DFT results

## hexagonal Gd₂O₃, under biaxial strain of -3.6% in the (101̄0) plane
r²SCAN results
remark: without LO-TO splitting
highest phonon wavenumber at q = 0 (without LO–TO splitting): 497 cm⁻¹
lab value: unstrained Gd2O3 (Ia-3): highest zone-centre phonon = 569 cm⁻¹ (powder, Raman)

## Fe₇Al₂ in #164
HSE06 results
DOS within ~0.2 eV of EF: 0.316 states/eV per atom
spin polarisation near the Fermi level: -20.46 %
highest spin magnetic moment among all atomic sites: 3.038 μB

## V₂CuC in #160
r²SCAN results
mass density: 6.489 g/cm^3
avg. NN distance rNN: 2.156 Å
lattice constant a: 2.854 Å
unit cell dimension c: 19.31 Å
average of the 12 shortest interatomic distances from the Cu site: 2.763 Å

## KTlBa2Br6 in R3
rev-vdW-DF2 results
B0: 14 GPa

## Li3Tl in Fm-3m
HISS results
calculated band-gap energy: 0.0 eV

## rock-salt YN in Fm-3m
HSE06 results
lattice constant a: 4.882 Å
mass density: 5.876 g/cm^3
avg. NN distance rNN: 2.441 Å
d_min(Y–first shell): 2.441 Å
distance from Y to its farthest first-shell neighbor: 2.441 Å
lab value: a = 4.894 Å (diffraction), density = 5.89 g/cm³ (X-ray density)

## TaZrN in P4/nmm
r²SCAN results
DOS within ~0.2 eV of EF: 0.573 states/eV per atom
GH: 68.02 GPa
Young's modulus E in the Hill approximation: 183.7 GPa
elastic stiffness constant C11: 349.9 GPa
elastic stiffness constant C12: 167.7 GPa
elastic stiffness constant C13: 139.0 GPa

## In₆PAs₃Sb₂ in #156
PET-OMat-S (machine-learned potential) results
B0: 43 GPa

## VNi in P4/mmm
revTPSS results
E_form: -0.2 eV per atom

## BaIr in #166
PET-OMat-S (machine-learned potential) results
remark: without LO-TO splitting
highest phonon wavenumber at q = 0 (without LO–TO splitting): 119 cm⁻¹

## Nb₃As in #223
r²SCAN results
minimum optical phonon frequency ω_min at the Γ point (imaginary modes negative): 137.3 cm⁻¹
electron-phonon mass enhancement parameter λ: 0.389
300 K electron mean free path: 4.954 nm

## Nb₄Rh₄Ga₂BiSb in #82
HSE06 results
average volume per atom: 19 A^3/atom